When CN4Si2 (#41) (+2.4% (001) biaxial strain, out-of-plane dimension fixed) is calculated with DFT (PBEsol), the energy relative to the unstrained structure is 21.00 meV atom⁻¹ and the direction-averaged in-plane stress σ_ip (positive for tension) is 10.32 GPa.
When La4P2S3 (#187) is calculated with DFT (PBE), the volume per atom is 29.2 Å3/atom.
When a 2D sheet of BiSbSe3 is calculated with DFT (PBE), the E_vac − E_CBM is 4.92 eV.
We ran vdW-DF-cx on AuMn2NiSb2 (#160) and found that its net magnetic moment μ is 1.50 μB/atom.
We ran PET-MAD-S 1.6 (machine-learned potential) on anhydrite (CaSO4) (Cmcm) (-1.5% biaxial strain in the (010) plane) and found that its volume per atom is 12.4 Å3/atom. In experiments on unstrained CaSO4 (Cmcm), the volume is 12.73 Å³/atom (diffraction).
When CdInNiZr2 (#65) is calculated with SCAN, the DOS near E_F (about ±0.2 eV) is 0.543 states/eV per atom.
When ordered Ta0.5Nb0.5Si (#166) is calculated with DFT (PBEsol), the volume per atom is 16.6 Å3/atom.
When a 2D sheet of Sb2Se3 is calculated with LAK, the E_vac − E_VBM is 5.71 eV.
We ran GW (G0W0@LDA) on MoS2Se2W (#156) (remark: doubtful) and found that its calculated band-gap energy is 1.12 eV. As measured, MoS2Se2W (alloy, P63/mmc) has an optical gap of 1.74 eV (nanostructure, UV-Vis absorbance).
When ordered Hf0.5Zr0.5O2 (#7) ((100)-plane biaxial strain: +2%) is calculated with DFT-LDA, the volume per atom is 11.5 Å3/atom.
We ran MACE-MPA-0 (machine-learned potential) on O2Ti(B) (#12) ((100)-plane biaxial strain: +1.5%) and found that its energy relative to the unstrained structure is 4.007 meV atom⁻¹ and its direction-averaged in-plane stress σ_ip (positive for tension) is 3.372 GPa.
When Ga2Sr (#191) (uniaxial strain ε = +0.8% along [1-100]) is calculated with PET-OMAD-S (machine-learned potential) (remark: without LO-TO splitting), the highest phonon wavenumber at q = 0 (without LO–TO splitting) is 221 cm-1.
We ran PET-OMat-S (machine-learned potential) on FeB-type TiSi (Pnma) (+2% uniaxial strain along [010], other dimensions held) and found that its energy relative to the unstrained structure is 4.796 meV atom⁻¹ and its stress along the uniaxial loading direction (positive for tension) is 5.025 GPa.
We ran MACE-MPA-0 (machine-learned potential) on Ag4Cd2MgSn (#166) (uniaxial strain ε = -1% along [0001]) and found that its volume per atom is 19.7 Å3/atom.
When CHgOZr (#156) is calculated with DFT (PBEsol), the E_f is -0.54 eV/atom.
We ran rev-vdW-DF2 on ordered Sn0.25Ge0.75 (#156) and found that its volume per atom is 27.1 Å3/atom.